Simulation summary

r²SCAN predicts that Ni3Fe (P63/mmc) has a density of states N(E) averaged over approximately E_F ± 0.2 eV of 0.648 states/eV per atom, a spin polarisation near the Fermi level of -60.06 % and a largest on-site spin moment of 3.188 μ_B. When Ni3Fe (Pm-3m) is measured, the ordered moment is 2.97 μB (for Fe, neutron diffraction).
PBEsol predicts that a (100) film of CaY2Zn2 (about 12 Å thick (on the ordered crystal's own axes), with Sc for the outermost Y) has a workfunction of 3.42 eV.
PBEsol gives a neutral Cu antisite on the Si site in Cu2MnSiS4 (I-42m) (32-atom host supercell) a computed energy separation between the highest filled and lowest empty states of 0.000 eV.
N12 predicts that a neutral Nb antisite on the Au site in Nb2RhAu2 (Immm) (35-atom host supercell) has a density of states N(E) averaged over approximately E_F ± 0.4 eV of 0.761 states/eV per atom.